* MoSSe, sheet, +3% biaxial strain in its plane: rSCAN calculated band gap 0.95 eV
* LaInPb in I4<sub>1</sub>md: AM05 calculated band gap 0.00 eV
* simple cubic Ge in Pm-3m: PBE+rVV10L calculated band gap 0.00 eV
* MnCoB<sub>2</sub> in P2<sub>1</sub>/m: LDA calculated band gap 0.00 eV
* BiSbSe<sub>3</sub> in Cm: PBE+rVV10L (remark: doubtful: the gap is so narrow that the bands may be crossed or inverted) calculated band gap 0.12 eV
* Au<sub>2</sub>O<sub>3</sub> in Fdd2: PBE calculated band gap 0.68 eV
* TiO<sub>2</sub> in Pnma, biaxially strained by +3% in the (001) plane, cell otherwise fixed: PBE calculated band gap 2.57 eV; vs observed: unstrained TiO2 (phase not stated): band gap 3.2 eV (bulk)
* ZrTiV2Co4Si4 in Pm, +1% biaxial strain in the (001) plane: PBEsol calculated band gap 0.00 eV
* Bi2SSeTe, isolated sheet: HSE06@PBE calculated band gap 1.74 eV
* cubic CsGeBr<sub>3</sub>: GLLB-SC calculated band gap 1.32 eV
* PbSnSeTe in R3m, -2.4% biaxial strain in the (0001) plane: PBEsol calculated band gap 0.00 eV
* AgBiS2 in R-3m, +2.4% uniaxial strain along [11-20]: HSE06@PBE calculated band gap 0.87 eV; vs observed: unstrained AgBiS2 (phase not stated): band gap 0.9 eV (reflectivity)
* CdZn<sub>2</sub>O<sub>3</sub> in Cm: HSE06@PBE calculated band gap 1.74 eV
* ordered TiVW<sub>0.5</sub>Mo<sub>0.5</sub> in C2/m: LDA calculated band gap 0.00 eV
* α-Al<sub>2</sub>O<sub>3</sub> in R-3c, (0001) in-plane biaxial strain of -1.2%: PBEsol calculated band gap 6.00 eV; vs observed: unstrained Al2O3 (R-3c): band gap 8.8 eV
* Ga5P2As3 in R3m: HSEsol calculated band gap 1.74 eV; vs observed: GaAs0.6P0.4 (alloy, F-43m): band gap 1.91 eV (300 K)
* CaZn3O4 in Amm2, +2% biaxial strain in the (010) plane, other dimensions held: HSE06@PBE calculated band gap 2.73 eV
* ordered Zr<sub>0.5</sub>Ti<sub>0.5</sub>O<sub>2</sub> in Cmmm, (100) in-plane biaxial strain of +0.8%: PBEsol calculated band gap 2.09 eV; vs observed: unstrained Zr0.5Ti0.5O2 (alloy, Pbcn): band gap 3.65 eV (diffuse reflectance at room temperature)
* ordered In<sub>0.5</sub>Ga<sub>0.5</sub>Se, 2D slab, uniaxial Δa/a<sub>0</sub> = +1.6%, with a the shortest lattice vector: PBEsol calculated band gap 1.25 eV
* Cs<sub>2</sub>LiBiI<sub>6</sub> in P4/mmm: PBE calculated band gap 0.00 eV
* CaHf<sub>2</sub>W<sub>2</sub>S<sub>6</sub> in P4/mmm: r2SCAN calculated band gap 0.00 eV
* Y<sub>2</sub>Sc<sub>3</sub>N<sub>5</sub> in C2/m, ε_[100] = +1.6%, uniaxial: PBE calculated band gap 0.00 eV
* Bi2Te3, sheet: PBE+D3 calculated band gap 0.97 eV
* CsPbBr2Cl in P4/mmm, -2% biaxial strain in the (110) plane: GW (G0W0@PBE) calculated band gap 2.03 eV; vs observed: unstrained CsPbBr2Cl (alloy, Pnma): band gap 2.59 eV
* ordered Hf<sub>0.5</sub>Zr<sub>0.5</sub>Se<sub>2</sub> in P4/nbm: HSE06@PBE calculated band gap 1.26 eV
* Ga8SeS7 in P3m1, at 0.5 GPa: PBE0@PBE calculated band gap 2.76 eV
* ScPb<sub>2</sub>BiO<sub>6</sub> in Fm-3m: mBJ calculated band gap 2.47 eV
* Ti<sub>2</sub>W<sub>3</sub> in Fmmm, (010) in-plane biaxial strain of -0.75%: PBE+D3(BJ) calculated band gap 0.00 eV
* HfSiC2 in P63mc: HSE06@PBE calculated band gap 1.87 eV
* ferroelectric LiTaO<sub>3</sub> in R3c: AM05 calculated band gap 3.66 eV; vs observed: band gap 4.7 eV
* InGaAl2O6 in Cm, +1.5% uniaxial strain along [001], other dimensions held: HSE06@PBE calculated band gap 4.39 eV
* Sr<sub>2</sub>ZrPbO<sub>6</sub> in P4/mmm: LDA calculated band gap 0.86 eV